- ZnSnO₂ (Pmm2, orthorhombic): PBE+D3(BJ) cell volume per atom 16 Å^3/atom
- ordered PbZr₀.₅Ti₀.₅O₃ (P4mm, tetragonal): PBEsol unit cell dimension a 3.994 angstrom, c lattice constant 8.414 angstrom, theoretical density 8.036 g/cm^3, average nearest-neighbor distance ⟨dNN⟩ 2.066 angstrom, minimum first-shell distance around Zr 1.972 angstrom, maximum first-shell bond length around zirconium 2.051 angstrom
- FePtAuNi (Pmmm), at 2 GPa: PBE unit cell dimension a 3.698 angstrom, length of lattice vector b 3.829 angstrom, c lattice constant 3.973 angstrom, theoretical density 14.95 g/cm^3, average nearest-neighbor distance ⟨dNN⟩ 2.662 angstrom, minimum first-shell distance around Ni 2.662 angstrom
- TiGeSi₂O₈ (Immm, orthorhombic): rigid-ion Morse (force field) min. optical phonon freq. at Γ (imag. as negative) 121.4 cm-1
- In₂AlP₂As (P3m1, trigonal): r2SCAN average electron effective mass 0.10 m0
- calcite-type BaCO₃: PBE0 theoretical bandgap 6.9 eV
- Al3Ga2PAs4 (R3m): PBE+D3(BJ) direction-averaged hole mass mh (harmonic mean) 0.188 m0
- LaYO₃ (P3m1, trigonal): LAK (remark: doubtful: it includes the strain energy of another functional's geometry) formation energy per atom -3.8 eV/atom
- HfSSe (P-3m1, trigonal), P = 2 GPa: PBE+D3(BJ) (remark: doubtful: the gap is so narrow that the bands may be crossed or inverted) theoretical direct band gap 0.929 eV
- HfC (R3m, rhombohedral): PBEsol theoretical density 10.25 g/cm^3, average nearest-neighbor distance ⟨dNN⟩ 2.148 angstrom, unit cell dimension a 3.602 angstrom, c lattice constant 90.63 angstrom, Hf-site bond length averaged over the 4 nearest neighbours 2.161 angstrom [experiment: HfC (rock salt, Fm-3m): density = 12.67 g/cm³ (theoretical density)]
- NiAs-type AlAs (P63/mmc): r2SCAN cell volume per atom 18 Å^3/atom [experiment: AlAs (F-43m): volume = 22.67 Å³/atom (diffraction)]
- Sc7AlN8 (C2/m), -2.4% uniaxial strain along [100]: PBEsol maximum first-shell bond length around scandium 2.264 angstrom, mean ε_trans 0.560 %